First-principles data

- rhombohedral ordered YP$_{0.8}$Sb$_{0.2}$ (space group R$\bar{3}$m, rhombohedral), (11$\bar{2}$0) surface plane, 6.0 Å slab: rev-vdW-DF2 (remark: doubtful: it includes the strain energy of another functional's geometry) surface energy 1.7 J/m2
- tetragonal MnNiP (space group P4/nmm, tetragonal): r2SCAN density of states within about 0.2 eV of the Fermi level 0.559 states/eV per atom, spin polarisation near the Fermi level 23.36 %, largest spin moment on one atom 3.748 μB
- monoclinic KTlO (space group C2/m, monoclinic): MACE-MPA-0 (machine-learned potential) volume 24 Å³/atom; vs expt.: volume = 23.41 Å³/atom (diffraction)
- tetragonal Ga$_{4}$NPAs$_{2}$ (space group P$\bar{4}$m2, tetragonal): HSE06 calculated widest gap near the Fermi level 0.736 eV, calculated gap between filled and empty levels 0.736 eV
- chalcopyrite magnesium germanium phosphide, As$_\text{P}$, 1 of 16 replaced: SevenNet-l3i5 (machine-learned potential) substitution energy 0.1 eV
- monoclinic ordered Zr$_{0.5}$Ti$_{0.5}$S$_{2}$ (space group P2/m, monoclinic), two-dimensional structure, 1L: HSE06+D3 calculated band gap 1.2 eV
- tetragonal CaRh$_{4}$P$_{3}$ (space group P4/mmm, tetragonal), Pt$_\text{Rh}$, 1 of 16 replaced: MACE-MPA-0 (machine-learned potential) substitution energy 0.7 eV
- Ru4Ni (space group Immm), (001) surface, 19.6 Å film: SevenNet-0 (machine-learned potential) surface energy 3.2 J/m2
- Hf4ZrC2N3 (space group C2/m), (100) surface, 14.0 Å film: r2SCAN calculated band gap 0.0 eV
- Na$_{3}$Sr$_{3}$Sb$_{2}$Bi, (10$\bar{1}$0) slab, about 14 Å thick, orientation given in the ordered crystal's axes, with calcium in place of the outermost strontium: PBEsol electron affinity 2.7 eV
- HfZrCGe (space group P-6m2), Nb substituting for Zr, 1 in 8: rVV10 density of states within about 0.4 eV of the Fermi level 0.381 states/eV per atom
- orthorhombic VPd$_{4}$Cu$_{3}$ (space group Pmma, orthorhombic), Cr$_\text{V}$, 1 of 4 replaced: PBEsol (remark: doubtful) lattice constant a 8.635 Å, lattice constant b 5.490 Å, lattice constant c 4.451 Å, mean distance from the doped site to its 12 nearest neighbours 2.669 Å, change in volume per atom 0.247 %
- monoclinic ordered CdSe$_{0.6}$Te$_{0.4}$ (space group Cm, monoclinic), P$_\text{Te}$ (site 1 of 2), 1 of 6 replaced: r2SCAN (remark: doubtful) net spin moment of the cell 0.426 μB, largest spin moment on one atom 0.068 μB
- Zr3W3Al2C4 (space group P3m1), Nb substituting for Zr (site 2 of 3), 1 in 12: r2SCAN density of states within about 0.4 eV of the Fermi level 0.395 states/eV per atom
- B2 CoGa: BEEF-vdW density of states within about 0.4 eV of the Fermi level 0.622 states/eV per atom
- ScV4Ru5 (space group P4/mmm), (110) surface, 4.2 Å film: MACE-MPA-0 (machine-learned potential) surface energy 2.0 J/m2
- Rh3NiZn4 (space group P4/mmm), Ag substituting for Rh (8-fold site), 1 in 12: r2SCAN substitution energy 0.3 eV
- monoclinic CrPd$_{2}$Au$_{6}$ (space group C2/m, monoclinic): PBEsol (remark: not the ground state) density of states within about 0.2 eV of the Fermi level 0.495 states/eV per atom, spin polarisation near the Fermi level 30.49 %, shear modulus (Hill average) 43.94 GPa, Young's modulus (Hill average) 121.7 GPa, largest spin moment on one atom 3.438 μB, Poisson's ratio (Hill average) 0.384
- Ca4Au5In (space group P4/mmm): PBEsol volume 22 Å³/atom
- Co2NiCu2 (space group R-3m): vdW-DF2 net moment 0.8 μB/atom
- monoclinic Cd$_{2}$ZnSSe$_{2}$ (space group Pm, monoclinic), neutral V$_\text{Cd}$ (site 1 of 4), 48 atoms per supercell, pure elements as reference: PBEsol (remark: doubtful) defect formation energy 3.1 eV
- BaSr$_{8}$Ca$_{4}$, (100) slab, approximately 7 Å thick, indexed in the unit cell of the ordered structure: BLYP calculated band gap 0.0 eV
- tetragonal Hf$_{2}$TiO$_{6}$ (space group P4$_{2}$/mnm, tetragonal): PBEsol bulk modulus 224 GPa
- LiMoOsAl (space group F-43m): PBEsol bulk modulus 201 GPa